1. clinopyroxene magnesium metagermanate (space group C2/c): rigid-ion Morse (force field) average volume per atom 11.6 A^3/atom [experiment: volume = 10.88 Å³/atom (293 K, diffraction)]
2. CdZnSe2 (space group R3m): DFT (PBE) average volume per atom 26.6 A^3/atom
3. Ti<sub>2</sub>CN (space group Pmmn): PET-MAD-S 1.6 (machine-learned potential) average volume per atom 9.9 A^3/atom
4. cobalt diphosphide (space group P2<sub>1</sub>/c): DFT (PBE) average volume per atom 13.1 A^3/atom